Lu2(CN2)3 in R32 was studied in r2SCAN, where its average volume per atom equals 15.2 Å^3/atom. Measurements on it find a volume of 15.16 Å³/atom (293 K, diffraction).